First-principles data

HgBa₂CoO₄ (P4/mmm) | SevenNet-l3i5 (machine-learned potential) (remark: doubtful: it relaxed to a cell whose proportions differ from the given one's by over 8%) | minimum optical phonon frequency ω_min at the Γ point (imaginary modes negative) 53.75 cm⁻¹
Ta₃Ti (Cmmm) | PBE | N(E) within ~0.2 eV of EF 1.668 states/eV per atom | ⟨vF⟩ 3.324 10⁵ m/s
PbMgSSe (R3m) | GLLB-SC | theoretical smallest valence-to-conduction band gap at the same k-point 3.701 eV
SnGe (P6₃mc), +1.2% equibiaxial strain in (112̄0) | PBE (remark: without LO-TO splitting) | highest Γ-point phonon frequency 218 cm⁻¹
MoSSe (P6̄m2) | PBE+D3(BJ) | theoretical energy band gap 0.4 eV [measured: MoSSe (P3m1): optical gap 1.68 eV (film, 1 layer, photoluminescence)]
Li₃PS₄ (I4̄2m), +1% strain applied along the [110] axis | PET-OMat-S (machine-learned potential) | strain-induced change in total energy 0.168 meV/atom | uniaxial stress (tension positive) 0.232 GPa
BaCr₂As₂ (I4/mmm) | optB88-vdW | formation energy from the elements -0.6 eV atom⁻¹
SnBiSbTe₄, 2D form, uniaxial strain of +3% in the sheet plane, transverse to the shortest primitive vector, no Poisson relaxation | PBE | valence band maximum below the vacuum level 5.1 eV
Hf₅Ga₃ (P6₃/mcm), +1.2% equibiaxial strain in (0001) | PET-MAD-S 1.6 (machine-learned potential) | strain-induced change in total energy 4.494 meV/atom | average in-plane stress (σxx + σyy)/2 (tensile > 0) 2.968 GPa
In₃GaP₄ (Cm), -1% equibiaxial strain in (100) | PET-MAD-S 1.6 (machine-learned potential) | strain-induced change in total energy 2.229 meV/atom | average in-plane stress (σxx + σyy)/2 (tensile > 0) -1.516 GPa
zinc-blende CdSe (F4̄3m) | PBE | incompressibility 46 GPa [measured: CdSe (P63mc): bulk modulus 53 GPa]
CrMoN₂ (P3̄m1) | PBE (remark: doubtful) | N(E) within ~0.2 eV of EF 0.684 states/eV per atom | ⟨vF⟩ 4.330 10⁵ m/s
AgIn (P3m1), +2.4% equibiaxial strain in (0001) | r2SCAN (remark: doubtful: the k-mesh, or the interpolation on it, may be too coarse) | N(E) within ~0.2 eV of EF 0.330 states/eV per atom
B2 YRh, P = 4 GPa | SevenNet-l3i5 (machine-learned potential) (remark: without LO-TO splitting) | highest Γ-point phonon frequency 137 cm⁻¹
GeSi3O8 (C2) | PBEsol | minimum first-shell coordination distance d_min of Si 1.618 Å | maximum distance from Si to its first-shell neighbors 1.630 Å
Na₂Mn₃O₄ (C2/c) | PBE+U | maximum site-projected spin moment 4.530 μB